According to PET-MAD-S 1.6 (machine-learned potential), TiPt5 (Cmmm) has a formation energy per atom of -0.68 eV atom⁻¹.
At the r2SCAN level, LaYBi (P4/nmm) shows a formation energy per atom of -0.86 eV atom⁻¹.
At the rMS-RPBEl level, W substituting for Ta (12-fold site) in Ta3B2 (P4/mbm) (1 in 18) shows an electronic density of states near the Fermi level (within about 0.4 eV) of 0.251 states/eV per atom.
According to r2SCAN, the (010) surface of AgBi2O3F (P21/m) (7.1 Å film) has an ionization energy of 5.16 eV.
According to PBEsol, Sn incorporated on the Ga sublattice in a sheet of RhGaSe3 (1-in-4 replacement) (remark: doubtful) has a net spin magnetisation per cell of 0.301 Bohr magnetons and a highest spin moment of any atom of 0.043 Bohr magnetons.
At the LAK level, corundum-type In2O3(0001) surface (9.7 Å thick film) shows a calculated E_gap of 2.11 eV. Experiment gives bulk In2O3 (corundum type, R-3c) a band gap of 3.0 eV (approximate).
According to HSE06, MgAlInSnO6 (R3) has a formation energy per atom of -2.27 eV atom⁻¹.
At the optPBE-vdW level, Cd3Zn2S2Se3(11-20) surface (R3m) (6.1 Å thick film) shows an ionization energy of 5.93 eV.
According to r2SCAN, TiCu3(0001) surface (P6_3/mmc) (8.3 Å thick film) has a surface energy per unit area of 1.92 J/m^2.
At the PBEsol+D3(BJ) level, GaAlNP (P3m1) shows a calculated E_gap of 0.00 eV.
According to HSE12s, PdNiGe(10-10) surface (P-62m) (16.1 Å thick film) has a calculated E_gap of 0.00 eV.
According to HSE06, Fe2P-type MnFeP has an electronic density of states near the Fermi level (within about 0.4 eV) of 0.236 states/eV per atom, a spin polarisation near the Fermi level of 40.59 % and a highest spin moment of any atom of 3.595 Bohr magnetons. In experiments on MnFeP (Pnma), the ordered moment is 2.6 μB (for Mn).
At the PBEsol level, Ba4CuAu2Zn (Cm) shows a formation energy per atom of -0.37 eV atom⁻¹.
According to HSE06, Cl incorporated on the S sublattice (3-fold site) in a sheet of ZrS3 (4.17% Cl substitution) (remark: doubtful: the k-mesh, or the interpolation on it, may be too coarse) has a workfunction of 5.93 eV.
At the SCAN level, CrAl (Imma) shows an electronic density of states near the Fermi level (within about 0.4 eV) of 0.770 states/eV per atom.
According to PBEsol, Ag3Sn(0001) surface (P6_3/mmc) (9.5 Å thick film) (remark: doubtful) has a workfunction of 4.44 eV.